Simulation summary

compound & space group & case & functional & remark & result & experiment \\
\hline
Ca$_{2}$YAgSe$_{4}$ & P2/m & Br$_\text{Se}$ (next to 2 Ag, 3 Ca and 1 Y), 1 in 16 & DFT (PBEsol) & doubtful & total magnetization of the cell 0.396 μB; maximum spin magnetic moment on a single atom 0.037 μB & - \\
Zn3GeSb4 & I-42m & neutral Ge-on-Zn antisite (site 1 of 2), 32-atom cell, from the pure elements & DFT (PBEsol) & - & formation energy -0.42 eV & - \\
RbHg2InTe4 & I222 & neutral Rb vacancy, 32-atom cell & HSE06 hybrid DFT & doubtful & total magnetization of the cell 1 μB & - \\
ZrSc$_{2}$Pt$_{3}$Zn$_{3}$ & Amm2 & - & r2SCAN meta-GGA & - & formation energy per atom -0.96 eV per atom & - \\
HfZr$_{5}$In$_{4}$ & P4/mmm & - & WC & doubtful: it includes the strain energy of another functional's geometry & formation energy per atom -0.29 eV per atom & - \\
LiNbO3-type LiReO$_{3}$ & - & (11$\bar{2}$0) face, 7.6 Å film & r2SCAN meta-GGA & - & mean nearest-neighbour distance 1.857 Å; slab thickness d between the centres of the outermost atoms 7.590 Å; shortest interatomic distance 1.736 Å & - \\
Bi$_{2}$S$_{3}$ (bismuth(III) sulfide) & P$\bar{1}$ & neutral V$_\text{S}$ (5-fold site), 30-atom cell, S-rich & PET-OMat-S (machine-learned potential) & - & formation energy 1.82 eV & - \\
Hf$_{5}$Ti$_{2}$C$_{7}$ & P$\bar{1}$ & - & rev-vdW-DF2 & - & DOS within ~0.4 eV of E$_{F}$ 0.158 states/eV per atom & - \\
Cs$_{3}$MnI$_{5}$ & I4/mcm & neutral V$_\text{I}$ (next to 1 Mn), 36-atom cell & PBEsol+DMFT & - & long-time d-shell moment in the paramagnet (maximum over sites) 4.858 μB; maximum equal-time d-shell moment 4.872 μB & - \\
PdBiS & P213 & - & r2SCAN+SOC & - & DOS within ~0.4 eV of E$_{F}$ 0.419 states/eV per atom & - \\
La$_{8}$PtGe$_{5}$ & I$\bar{4}$ & Al$_\text{Ge}$ (site 2 of 2), 1 in 10 & HSE06 hybrid DFT & - & calculated electronic gap between occupied and empty levels 0.000 eV & - \\
Pt$_{2}$Sn & I4/mmm & (100) face, 7.8 Å film & r2SCAN meta-GGA & - & vacuum work function 4.82 eV & - \\
CaTiO$_{3}$ (calcium titanate) & R$\bar{3}$ & neutral O$_\text{i}$, 40-atom cell & DFT-LDA & - & calculated maximum gap around the Fermi energy 3.134 eV; calculated electronic gap between occupied and empty levels 3.134 eV & undoped CaTiO3 (perovskite, Pnma): band gap = 3.5 eV (approximate) \\
Ba$_{2}$F$_{2}$BrI & P4mm & neutral V$_\text{Br}$, 24-atom cell, from the pure elements & DFT (PBEsol) & - & formation energy 4.17 eV & - \\
TiNbAu & P4/nmm & neutral Nb$_\text{Ti}$, 24-atom cell & r2SCAN meta-GGA & - & avg. 1NN radial relaxation around the defect (+ outward, − inward) 0.006 Å; largest displacement magnitude among host-lattice atoms 0.032 Å & - \\
ErMnO$_{3}$ (erbium manganite) & Pnma & - & TASK & - & maximum spin magnetic moment on a single atom 3.817 μB & - \\
Ca2MgZnBi4 & C2 & Ga substituting for Zn, 1 in 4 & HSE06 hybrid DFT & - & substitutional energy 0.65 eV & - \\
MgCu$_{3}$Ga$_{2}$ & P6$_{3}$/mmc & - & PET-OMat-S (machine-learned potential) & without LO-TO splitting & highest phonon wavenumber at q = 0 (without LO–TO splitting) 243 cm⁻¹ & - \\
Hf$_{6}$InN & R$\bar{3}$ & P$_\text{N}$, 1 in 4 & r2SCAN meta-GGA & - & a 8.515 Å; lattice parameter c 7.712 Å; mean distance between the dopant and its 6 nearest neighbours 2.448 Å; volumetric strain based on volume per atom 2.687 % & - \\
TiAg2Al & P4/mmm & (110) surface, 8.4 Å film & DFT (PBEsol) & - & E$_{surf}$ 1.41 J/m² & - \\
MgHgSe$_{2}$ & Pmn2$_{1}$ & - & DFT (PBEsol) & - & VRH shear modulus G 14.45 GPa; Hill-averaged Young's modulus 39.43 GPa; ν$_{VRH}$ 0.364; polycrystalline longitudinal sound velocity 3.424 km s⁻¹; transverse wave speed c$_{T}$ in a polycrystalline solid 1.582 km s⁻¹; Θ$_{D}$ (elastic) 175.7 K & - \\
PdPtGe & I$\bar{4}$m2 & (100) face, 4.0 Å film & DFT (PBEsol) & - & vacuum work function 5.05 eV & - \\
Au$_{9}$Sn & C2/m & (100) face, 14.0 Å film & r2SCAN meta-GGA & - & E$_{surf}$ 0.88 J/m² & - \\
TlInF3 & C2/m & (110) surface, 12.5 Å film & DFT (PBEsol) & - & E$_{surf}$ 0.20 J/m² & - \\
Ag$_{4}$In$_{5}$ & C2/m & (100) face, 5.0 Å film & HSE06 hybrid DFT & - & calculated bandgap 0.00 eV & - \\
SnTeS4 & Pmn21 & sheet, 2 layers & HISS & - & calculated minimum vertical band gap 1.755 eV; reciprocal of the direction-averaged inverse hole effective mass 0.506 m_e & - \\
KHBr$_{2}$ & I4/mcm & S$_\text{Br}$, 1 in 16 & r2SCAN+rVV10 & - & substitutional energy 2.31 eV & - \\
NaTaN$_{2}$ & I$\bar{4}$2d & (110) face, 7.5 Å film & HSE06 hybrid DFT & - & EA 2.46 eV & - \\
Pb$_{3}$Sn$_{2}$Se$_{5}$ & - & slab cut parallel to the (010) plane, about 9 Å thick ({100} on the underlying cubic axes), with Mg for the outermost Sn & DFT-LDA & - & calculated minimum vertical band gap 0.447 eV & - \\
clinoenstatite-type magnesium metagermanate & - & S$_\text{O}$ (site 2 of 3), 1 in 24 & MACE-MPA-0 (machine-learned potential) & - & substitutional energy 3.83 eV & - \\
Fe$_{3}$As & P6$_{3}$/mmc & (10$\bar{1}$0) face, 8.7 Å film & mBEEF & - & DOS within ~0.2 eV of E$_{F}$ 0.567 states/eV per atom; spin polarisation near the Fermi level -10.99 %; maximum spin magnetic moment on a single atom 2.743 μB & - \\
sulvanite Cu3VS4 & P-43m & - & MACE-MPA-0+D3(BJ) (machine-learned potential) & - & volume 18.8 Å^3/atom & volume = 19.59 Å³/atom (diffraction) \\